Calculated properties

hexagonal YAlSi (P-6m2) was studied in HISS, where its calculated E_gap equals 0.0 eV.

Experiment gives AlN (P63mc) a band gap of 6.0 eV (hexagonal). AlN was studied in WC, where its calculated E_gap equals 4.2 eV.

Within LDA, Ag2In2Se3S (Pm) is found to have a calculated E_gap of 0.0 eV.

In experiments on WSSe (P3m1), the optical gap is 1.89 eV (film, 1 layer, 4 K, reflectance contrast and photoluminescence). WSSe (P-6m2) (+3.6% shear strain between [1-100] and [0001]) was studied in HSE06+D3, where its calculated E_gap equals 1.3 eV.

Within r²SCAN+D4, orthorhombic SeO2 (Pmc2_1) is found to have a calculated E_gap of 4.2 eV.

Within r²SCAN0, Ga7P2As2Sb3 (R3m) is found to have a calculated E_gap of 1.0 eV.

monoclinic TiSe3 (P2_1/m) (sheared by +1.2% between the [010] and [100] axes) was studied in rVV10, where its calculated E_gap equals 0.0 eV.

Within HSE06, CaBi2O6 (P-31m) (+0.5% biaxial strain in the (0001) plane) is found to have a calculated E_gap of 2.7 eV.

orthorhombic TiGeO4 (Pmn2_1) was studied in HISS+SOC, where its calculated E_gap equals 4.1 eV.

Within HSE06, monoclinic SrCaAu2Sb2 (Cm) is found to have a calculated E_gap of 0.0 eV.

Within SCAN+rVV10, cubic ZnCd3Se4 (P-43m) is found to have a calculated E_gap of 1.0 eV.

monoclinic BaSb2O6 (C2/m) was studied in HISS, where its calculated E_gap equals 4.9 eV.

rhombohedral In3Al2P2Sb3 (R3m) ((0001)-plane biaxial strain: -3%) was studied in PBEsol, where its calculated E_gap equals 0.0 eV.

orthorhombic ZrCoNiGa (Imm2) was studied in HSE06, where its calculated E_gap equals 0.0 eV.

trigonal MgZn5S5Se (P3m1) was studied in HSE06, where its calculated E_gap equals 2.8 eV.

Within r2SCAN, monoclinic InSbTe2 (C2/m) is found to have a calculated E_gap of 0.0 eV.

When FePd3 (Pm-3m) is measured, the band gap is 0 eV (a metal, no gap). Within HSEsol, L12 FePd3 (Pm-3m) is found to have a calculated E_gap of 0.0 eV.

rhombohedral BiSb3SeTe5 (R3m) was studied in vdW-DF2, where its calculated E_gap equals 0.2 eV.

tetragonal In2GaAl2As5 (I-4m2) (lattice fixed to that of In2GaAl2P5) was studied in TPSSh, where its calculated E_gap equals 1.7 eV.

Measurements on PtTe2 (layered 1T, P-3m1) find a band gap of 0.5 eV (monolayer, scanning tunneling spectroscopy). Within r²SCAN-L, PtTe2 (P-3m1) is found to have a calculated E_gap of 0.0 eV.

monoclinic Rh3Cu6InSn2 (C2/m) was studied in HISS, where its calculated E_gap equals 0.0 eV.

Hf2Zr2N3 (I4/mmm) (on the lattice of Hf2Nb2N3) was studied in HSE06, where its calculated E_gap equals 0.0 eV.

cubic ZnCd2 (Fm-3m) was studied in HSE06, where its calculated E_gap equals 0.0 eV.

Within HSE06, MgZr2Si (P4/mmm) (on the lattice of MgZr2Ga) is found to have a calculated E_gap of 0.0 eV.

orthorhombic CoPtCu (Imm2) was studied in HSE06, where its calculated E_gap equals 0.0 eV.

When unstrained BN (3-layer polytype, R3m) is measured, the optical gap is 5.95 eV (8 K, micro-photoluminescence). r-BN (R3m) (+1.5% biaxial strain in the (0001) plane) was studied in HSE06, where its calculated E_gap equals 5.3 eV.

Within revTPSS, rhombohedral BaNiGa2 (R-3m) is found to have a calculated E_gap of 0.0 eV.

Measurements on unstrained GeO2 (rutile, P42/mnm) find a band gap of 4.68 eV (10 K, optical absorption). Within HSE06, monoclinic GeO2 (P2_1/c) (lattice fixed to that of TiO2) is found to have a calculated E_gap of 2.9 eV.

rhombohedral SrThBr6 (R-3) (lattice fixed to that of SrThCl6) was studied in r²SCAN0, where its calculated E_gap equals 6.5 eV.

PbRu2O6 (P-31m) was studied in GAM, where its calculated E_gap equals 0.0 eV.

Within LDA, trigonal Sc2InGaO6 (P-3m1) (ε = -3% along [0001], all other strain components zero) is found to have a calculated E_gap of 2.1 eV.

Within HSE06, rhombohedral SrAlInSnO6 (R3) (+2% biaxial (11-20) strain at constant perpendicular cell length) is found to have a calculated E_gap of 4.3 eV.